DFT results

1. cubic perovskite PbSnO3 (Pm-3m): PBE+SOC calculated lowest direct bandgap 2.484 eV [lab value: PbSnO3 (Fd-3m): band gap = 2.8 eV (powder, UV-vis diffuse reflectance)]
2. Li2La2GaSi2 (Cmc21): DFT-PBEsol density 4.710 g cm⁻³, average nearest-neighbor distance 2.725 Å, a-axis lattice constant 4.418 Å, cell parameter along the b axis 19.01 Å, cell length c 7.010 Å, avg. NN distance at the Ga site (3 neighbors) 2.513 Å